DFT results

| compound | symmetry | system | theory | remark | result | measured |
|---|---|---|---|---|---|---|
| LiLa4CuO8 | Cmmm, No. 65 | holes in the valence band | r2SCAN + SOC | The undoped crystal's own electrons and holes change the coefficient by 10 μV/K or more up to 10¹⁹ per cm³ at 900 K, and the second set's often at heavier doping and lower temperature too. Those values hang on the gap, and on giving electrons and holes the same relaxation time. r2SCAN usually makes a gap too narrow. HSE06 gives these bands a gap of 2.64 eV | thermoelectric power (TEP) at 900 K with doping of 1e+18 per cubic centimetre 317 μV/K; thermoelectric power (TEP) at 900 K with doping of 1e+19 per cubic centimetre 555 μV/K; thermoelectric power (TEP) at 900 K with doping of 1e+20 per cubic centimetre 369 μV/K; thermoelectric power (TEP) at 900 K with doping of 1e+21 per cubic centimetre 170 μV/K | - |
| CsBrO3 | R3m, No. 160 | - | r2SCAN | signs depend on the cell's orientation | r33 (ionic) -0.79 pm/V; r51 (ionic) 1.05 pm/V; r13 (ionic) 0.92 pm/V; r22 (ionic) -0.54 pm/V | - |
| ThNi2H2 | P6/mmm, No. 191 | - | r2SCAN | - | ω_p 5.3 eV; RMS Fermi speed 0.53 ×10⁶ m/s; logarithmic average phonon frequency ω_log 18 meV; root-mean-square phonon energy ħω_2 weighted by electron–phonon coupling 51 meV; EPC constant λ × second moment of the phonon energy ⟨ω²⟩ 1300 meV²; λ-weighted median phonon energy 12 meV | - |
| CuCrO4 | C2/c | - | r2SCAN and HSE06 | - | frequency of the highest polar LO mode 1013 1/cm | - |
| antiperovskite Ca3SnO | - | absolute temperature 600 K | r2SCAN | - | cubic-to-harmonic force ratio in percent at classical thermal displacements 19; 100 × τ_4ph⁻¹/τ_total⁻¹ for heat-carrying modes 17; coherences' conductivity κ_C as a percentage of total lattice thermal conductivity 9 | - |
| AgCdGaTe3 | Cm, No. 8 | holes in the valence band | HSE06 + SOC | - | peak τ-scaled power factor σS²/τ at room temperature under the constraint abs(S) ≥ 100 μV K⁻¹ 5.4 ×10¹⁰ W/(m K² s) | - |
| ZrS2 | P63mc, No. 186 | - | r2SCAN+rVV10 and r2SCAN | - | max. longitudinal piezo coefficient e 0.03 C m⁻²; largest longitudinal piezoelectric modulus d 3.7 pC/N; highest shear-mode piezoelectric charge coefficient 9.9 pC/N; magnitude of the piezoelectric charge constant under hydrostatic pressure 0.7 pC/N; maximum g_33 over all directions 16.3 mV m/N; square of the maximum thickness-mode electromechanical coupling factor 0.0 % | - |
| LiAlSi | F-43m, No. 216 | absolute temperature 300 K | r2SCAN | - | κ_ph 20 W m-1 K-1; isotopically pure lattice thermal conductivity 21 W m-1 K-1; κ_ph with boundary scattering for 100 nm grains 13 W m-1 K-1; thermal diffusivity due to phonons 10 mm²/s; isochoric heat capacity Cv 2.01 MJ/(m³ K); specific-heat-weighted anharmonic phonon linewidth in percent of frequency 0.72 | - |
| Ag2NiPdO4 | P2/m | - | r2SCAN+U | - | first-neighbor distance r(Pd–O) 2.01 Å; first-neighbor distance r(Ni–O) 2.05 Å; first-neighbor distance r(Ag–O) 2.07 Å | - |
| Gd3MoO7 | Pnma, No. 62 | - | r2SCAN+U | has imaginary modes; without LO-TO splitting | top zone-centre optical mode 816 1/cm | - |
| MgAl2Si2 | P-3m1, No. 164 | conduction-band electrons | HSE06 + SOC | - | (S²σ/τ)_max at room temperature 12 ×10¹⁰ W/(m K² s); (S²σ/τ)_max at T = 600 K 42 ×10¹⁰ W/(m K² s); (S²σ/τ)_max at T = 900 K 77 ×10¹⁰ W/(m K² s) | - |
| Zn3SeS2 | Cc, No. 9 | holes in the valence band | HSE06 + SOC | - | thermoelectric power (TEP) at room temperature with doping of 1e+18 per cubic centimetre 516 μV/K; thermoelectric power (TEP) at room temperature with doping of 1e+19 per cubic centimetre 324 μV/K; thermoelectric power (TEP) at room temperature with doping of 1e+20 per cubic centimetre 161 μV/K; thermoelectric power (TEP) at room temperature with doping of 1e+21 per cubic centimetre 61 μV/K | - |
| YWN3 | Ama2, No. 40 | conduction-band electrons | HSE06 + SOC | - | thermoelectric power (TEP) at 600 K with doping of 1e+18 per cubic centimetre -612 μV/K; thermoelectric power (TEP) at 600 K with doping of 1e+19 per cubic centimetre -413 μV/K; thermoelectric power (TEP) at 600 K with doping of 1e+20 per cubic centimetre -218 μV/K; thermoelectric power (TEP) at 600 K with doping of 1e+21 per cubic centimetre -50 μV/K | - |
| TbBS3 | Pna21, No. 33 | absolute temperature 300 K | r2SCAN | - | κ_lat (a axis) 2.2 W m-1 K-1; lattice thermal conductivity along the b axis 1.7 W m-1 K-1; phonon thermal conductivity parallel to c 2.1 W m-1 K-1 | - |
| filled skutterudite LaFe4P12 | - | - | r2SCAN | - | maximum phonon frequency 434 1/cm; mean vibrational frequency 300 1/cm; Θ_D from the first moment of the phonon DOS 576 K; maximum phonon gap 7 1/cm; energy of zero-point lattice vibrations 55.8 meV atom⁻¹; isochoric specific heat capacity (298 K) 0.482 kJ/(kg K) | Debye temperature = 670 K (polycrystal, calorimetric, relaxation calorimetry) |
| NiFeTeO6 | P42nm, No. 102 | absolute temperature 600 K | r2SCAN+U | - | median mean free path of heat carriers 16 nm; median group velocity v_g of the heat carriers 3.4 km s⁻¹; median phonon lifetime (heat-carrying modes) 4.0 ps | - |